With DFT (LDA), we obtain for rock-salt AlAs a density of states N(E) averaged over approximately EF ± 0.2 eV of 0.428 states/eV per atom and an average Fermi velocity of 7.395 10⁵ m/s.
With DFT-PBEsol, we obtain for the molybdenum chromium silicide MoCrSi2 (space group P21, No. 4) a volume per atom of 13.1 Å3/atom.
Calculations on the indium aluminum antimonide In4AlSb5 (space group R3m, No. 160) with DFT-PBE yield an E_f of -0.12 eV atom⁻¹.
With DFT (LDA), we obtain for rock-salt RbCl (space group Fm-3m) a volume per atom of 32.4 Å3/atom. When it is measured, the volume is 35.63 Å³/atom (diffraction).
With HSE03, we obtain for Ga6PAs2Sb3 (space group P3m1, No. 156) (using the In6PAs2Sb3 cell parameters) a calculated band gap of 0.00 eV.
With DFT-PBE, we obtain for VSiC2 (space group P63mc, No. 186) a mass density of 3.849 g cm⁻³, a mean distance to the closest neighbouring atom of 1.915 Å, a lattice parameter a of 3.121 Å, a c-axis lattice parameter of 10.54 Å and an avg. NN distance at the V site (4 neighbors) of 1.968 Å.
With DFT-PBE, we obtain for the calcium iron boride Ca2Fe5B4 (space group Fmmm, No. 69) a lattice parameter a of 5.131 Å, a cell parameter along the b axis of 9.512 Å and a c-axis lattice parameter of 10.72 Å.
Calculations on Ni6TiGe3Si3 (space group P-6m2, No. 187) with PET-OMat-S (machine-learned potential) yield an elastic stiffness constant C44 of 81.80 GPa, a polycrystalline Poisson's ratio ν (Hill average) of 0.297, a speed of sound (longitudinal, polycrystalline) of 6.007 km s⁻¹, a polycrystalline transverse sound velocity of 3.225 km s⁻¹ and a Debye temperature from elastic wave velocities of 459.9 K.
With rev-vdW-DF2, we obtain for PtSbS3 (space group C2/m) a mass density of 6.529 g cm⁻³, a mean distance to the closest neighbouring atom of 2.493 Å, a lattice parameter a of 6.188 Å, a cell parameter along the b axis of 3.554 Å, a c-axis lattice parameter of 19.29 Å and a lattice parameter β (conventional cell) of 97.80 °.
Calculations on the indium gallium phosphide InGa5P4 (space group R3m, No. 160) with DFT (LDA) yield a lattice parameter a of 3.788 Å, a c-axis lattice parameter of 50.12 Å, a mass density of 4.697 g cm⁻³ and a mean distance to the closest neighbouring atom of 2.351 Å.
Calculations on SbBa3N (space group P63/mmc, No. 194) (using the LiBa3N cell parameters) with optB88-vdW yield a calculated band gap of 0.75 eV.
With DFT-PBEsol, we obtain for ZrHfGeSiO8 (space group I-4, No. 82) a volume per atom of 10.0 Å3/atom.
With DFT-HSE06, we obtain for the cesium phosphide Cs3P (space group Fm-3m, No. 225) (under 2 GPa pressure) a calculated Eg^dir of 1.763 eV.
Calculations on a freestanding sheet of hafnium zirconium sulfide HfZrS4 (isotropic in-plane strain of +1.5%) with DFT-PBEsol yield a strain energy of 4.886 meV per atom and an average in-plane stress (tensile positive) of 1.352 N/m.
Calculations on beta-FeB (space group Pnma, No. 62) (-2% (001) biaxial strain) with DFT-PBE yield a total magnetic moment per atom of 0.57 μ_B/atom. When unstrained FeB (Pnma) is measured, the saturation moment per atom is 0.549 μB (powder, magnetometry).
Calculations on Mn3S2Se (space group I-4m2, No. 119) (ferromagnetic (100) planes stacked antiferromagnetically) with LAK yield a largest atomic spin magnetic moment of 4.303 μ_B.